Simulation summary

cubic CaCu (Pm-3m) / GGA-PBEsol (remark: without LO-TO splitting) / ω_max(Γ): 167 cm-1
tetragonal YTi2Fe3 (P4/mmm) / r²SCAN (remark: without LO-TO splitting) / ω_max(Γ): 365 cm-1
trigonal MgTlAsCl6 (P312) / GGA-PBEsol (remark: without LO-TO splitting) / ω_max(Γ): 304 cm-1
orthorhombic V2Al (Cmcm), under biaxial strain of +3% in the (010) plane, other dimensions fixed / r²SCAN (remark: without LO-TO splitting) / ω_max(Γ): 358 cm-1
monoclinic TaSi4GeC4 (Cm) / PET-OMat-S (machine-learned potential) (remark: without LO-TO splitting) / ω_max(Γ): 766 cm-1
MgZn2Te3 (Cmc21) / r²SCAN (remark: without LO-TO splitting) / ω_max(Γ): 279 cm-1
trigonal MgZn3Se3Te (P3m1) / PET-OMAD-S (machine-learned potential) (remark: without LO-TO splitting) / ω_max(Γ): 299 cm-1
PtSiS (Pca21) / PET-MAD-S 1.6 (machine-learned potential) (remark: without LO-TO splitting) / ω_max(Γ): 434 cm-1
orthorhombic B5N4As (Imm2) / GGA-PBEsol (remark: without LO-TO splitting) / ω_max(Γ): 1087 cm-1
tetragonal Zr4V4SiGe3 (I4mm) / r²SCAN (remark: without LO-TO splitting) / ω_max(Γ): 370 cm-1
monoclinic TaNbPt2 (C2/m), under biaxial strain of +2.4% in the (001) plane, other dimensions fixed / GGA-PBEsol (remark: without LO-TO splitting) / ω_max(Γ): 201 cm-1
2H-vanadium(IV) telluride (P6_3/mmc) / r²SCAN+rVV10 (remark: without LO-TO splitting) / ω_max(Γ): 300 cm-1
tetragonal Cs2MoF5 (P4/mmm), under biaxial strain of +1.5% in the (001) plane, other dimensions fixed / r²SCAN (remark: not the ground state; without LO-TO splitting) / ω_max(Γ): 500 cm-1
orthorhombic SnGe5 (Imm2) / DFT-LDA (remark: without LO-TO splitting) / ω_max(Γ): 285 cm-1
post-perovskite magnesium metagermanate, +1.5% uniaxial deformation along [010] / r²SCAN (remark: without LO-TO splitting) / ω_max(Γ): 753 cm-1; vs experiment: unstrained MgGeO3 (R-3): highest zone-centre phonon 719 cm⁻¹ (powder, 293 K, Raman spectroscopy)
tetragonal CsRbCd2Bi2 (P4mm) / r²SCAN (remark: without LO-TO splitting) / ω_max(Γ): 123 cm-1